Simulation summary

r²SCAN+rVV10 run on orthorhombic BaCu2Te2 (Pnma, orthorhombic) finished: calculated least direct gap = 0.74 eV
a learned potential, on a structure that the potential relaxed and DFT didn't run on tetragonal TiNb5Te2 (P-4m2, tetragonal) finished: volume by a learned potential, on a structure that it relaxed and DFT didn't = 17.82 Å³ per atom, formation energy by a learned potential, on a structure that it relaxed and DFT didn't = -0.269 eV per atom, energy above rivals by a learned potential, on a structure that it relaxed and DFT didn't = 77 meV per atom
HSE06+D3 run on orthorhombic Cs3CaMgZnAs3 (Aem2, orthorhombic) finished: volume = 29.6 Å³ per atom
r²SCAN+rVV10 run on monoclinic Zn23SiSe18S6 (Cm, monoclinic) finished: density = 4.98 g/cm³, energy above competing phases = 52 meV/atom, cohesive energy = 3.10 eV/atom
DFT-r2SCAN run on monoclinic Nb3VO10 (P2_1/c, monoclinic) finished: energy of formation = -2.77 eV per atom
optB86b-vdW run on monoclinic BiSbTe3 (P2/m, monoclinic) finished: volume = 33.7 Å³ per atom
DFT-PBEsol run on BaNi2B2 (Cmcm) finished: bulk modulus = 89 GPa
the study of adsorption in HSE06+D4 (starting from r²SCAN's structures) run on (110) orthorhombic TlAuSe surface (Cmcm, orthorhombic), slab: large finished: adsorption energy of S by HSE06+D4 = 0.24 eV
DFT-r2SCAN run on YMg5 (P21/m), (010) surface finished: work function = 3.69 eV
r²SCAN+U run on orthorhombic YFO finished: density = 5.67 g/cm³, energy above competing phases = -12 meV/atom [measured: density 5.667 g/cm³ (perovskite, from unit-cell volume)]
DFT-r2SCAN run on orthorhombic AcVO4 (Pna2_1, orthorhombic) finished: calculated band gap = 4.22 eV
DFT-HSE06 run on rhombohedral Cu3AuS2 (R-3m, rhombohedral) finished: energy of formation = -0.25 eV per atom
DFT-r2SCAN run on rhombohedral SrTi4(AsO4)6 (R-3, rhombohedral) finished: net moment = 0.00 μB per atom
HSE06+D3 run on rhombohedral HgCdTeS (R3m, rhombohedral) finished: energy of formation = -0.39 eV per atom
DD-r²SCANH with spin-orbit coupling run on rhombohedral Na3Cu3P2 (R-3m, rhombohedral) finished: calculated band gap = 0.93 eV
DFT-r2SCAN run on Cs3Zn3BiP2 (Cmcm), (111) surface finished: surface energy = 0.30 J/m²
an estimate of Ce³⁺'s light (PBEsol ΔSCF and a learned potential's force constants, scaled to measurement) run on tetragonal BaSrLuSi2O2S4F3 (P-4m2, tetragonal) finished: estimated energy of Ce³⁺'s 5d-4f emission = 2.50 eV
DFT-HSE06 run on Cu2NiSn (Pmn21) finished: density = 9.28 g/cm³, energy above competing phases = 43 meV/atom
DFT-r2SCAN run on triclinic In8Al8Se7S9 (P-1, triclinic) finished: volume = 27.2 Å³ per atom
DFT-r2SCAN run on Li2Sr3Al2ON4 (P21/c), (100) surface finished: surface energy = 1.09 J/m²
DFT-r2SCAN run on triclinic barium divanadate (P-1, triclinic) finished: bulk modulus = 47 GPa
r²SCAN+rVV10 run on Au3GeTe4 (I-42m) finished: net moment = 0.00 μB per atom
DFT-r2SCAN run on trigonal Sc7As3S6 (P-31m, trigonal) finished: net moment = 0.00 μB per atom
r²SCAN+U run on NiInAlBr6 (P-1) finished: volume = 33.3 Å³ per atom